Simulation summary

[HSE06] Cd4BeS5 in I-4: theoretical lowest direct bandgap = 2.59 eV, density = 4.53 g/cm³, formation energy ΔEcp relative to the most competing phases = 31 meV/atom
[r2SCAN] BeZnSn2Sb4 in I-4: net spin moment = 0.00 Bohr magnetons per atom
[r2SCAN with independent particles and HSE06's gap] chalcopyrite CuAlTe₂, gap: HSE06, wavelength: 1550, thickness: 500: variation of the optical absorption onset with polarisation = 0.07 eV, absorption coefficient at 1550 nm = 0.00 per μm, maximum theoretical power conversion efficiency (PCE) of a solar absorber layer 500 nm thick = 15.7 %, IPA optical dielectric constant = 7.96
[r2SCAN] CsSbS₂ in P2₁/c: volume = 33.8 Å^3/atom [experimental value: volume = 32.64 Å³/atom (diffraction)]